1. Lu2Sn2O7 [Fd-3m], gap: G0W0, wavelength: 589, thickness: 500: an independent-particle absorption spectrum (r²SCAN, shifted to G0W0's gap) computed energy of the absorption threshold above the fundamental gap 0.47 eV, refractive index at a wavelength of 589 nm 1.95, Δn at 589 nm 0.000
2. orthorhombic Sc<sub>6</sub>Ni<sub>2</sub>In [Immm], (1 1 1) facet, ISPIN = 1: r2SCAN surface energy σ 1.42 J/m^2
3. monoclinic Co<sub>2</sub>V<sub>2</sub>O<sub>7</sub> [P2<sub>1</sub>/c]: r²SCAN+U computed direct band gap 2.57 eV
4. cubic Ca<sub>3</sub>PI<sub>3</sub> [I4<sub>1</sub>32]: diffusion Monte Carlo on cohesion (with LDA's fixed nodes, against r²SCAN) change in cohesive energy on going from DFT to diffusion QMC -0.05 eV/atom
5. tetragonal CuCrTeO<sub>6</sub> [P4<sub>2</sub>nm]: r2SCAN net spin moment 0.11 Bohr magnetons per atom
6. orthorhombic Si<sub>2</sub>BP [I2<sub>1</sub>2<sub>1</sub>2<sub>1</sub>], light: 520, lifetime: 1, gap: HSE06, bands: semilocal: a photovoltaic cell's simulation (drift-diffusion, with HSE06's gap and AMSET on r²SCAN's bands) η<sub>PV</sub> (520 nm laser illumination) 4.68 %, open-circuit voltage under 520 nm laser illumination 0.23 V, zero-bias spectral responsivity (SR) at a laser wavelength of 520 nm 365 mA/W, J–V curve fill factor at a laser wavelength of 520 nm 57 %
7. orthorhombic ZrTiC [Pmmn]: r2SCAN net spin moment 0.00 Bohr magnetons per atom
8. Ga2VO4 [Imma]: r²SCAN+U+rVV10 cell volume per atom 10.4 Å³/atom
9. tetragonal ordered Ba<sub>0.5</sub>Ca<sub>0.5</sub>Te<sub>2</sub> [P4/nbm]: r2SCAN cell volume per atom 35.4 Å³/atom
10. B1 SrTe: HSE06 computed E<sub>g</sub> 2.44 eV [expt.: smallest direct gap 3.6 eV (optical spectroscopy)]
11. La2Si3O9 [P63/m]: DD-RSH-CAM with spin-orbit coupling computed E<sub>g</sub> 8.18 eV
12. tetragonal HfV<sub>2</sub>H<sub>4</sub> [I4<sub>1</sub>/a]: r2SCAN cell volume per atom 8.1 Å³/atom
13. rhombohedral Li<sub>2</sub>Mn<sub>3</sub>F<sub>8</sub> [R-3m]: r²SCAN+U (remark: the magnetic order is undecided) site magnetic moment (max.) 4.26 μ_B, magnetic polarization J 1.09 T, energy of the lowest non-ferromagnetic order relative to the ferromagnetic state 0.0 meV per magnetic atom
14. orthorhombic Zr<sub>3</sub>Mn<sub>4</sub>Si<sub>4</sub> [Immm]: r2SCAN shear modulus 98 GPa, Young modulus 234 GPa
15. 3R-YCuO<sub>2</sub>: HSE06 computed direct band gap 4.02 eV
16. orthorhombic YFe<sub>4</sub>Ge<sub>2</sub> [Pnnm]: PBEsol+DMFT at 600 K with a fixed double counting, paramagnetic paramagnetic DMFT band gap 0.0 eV, m*/m<sub>DFT</sub> from DMFT 3.80, DMFT-calculated electronic heat capacity coefficient per f.u. 150.5 mJ/(mol K²), largest instantaneous local magnetic moment along one axis from DMFT 2.31 μ_B, largest dynamically screened local magnetic moment along a single axis in the paramagnetic phase (DMFT) 1.70 μ_B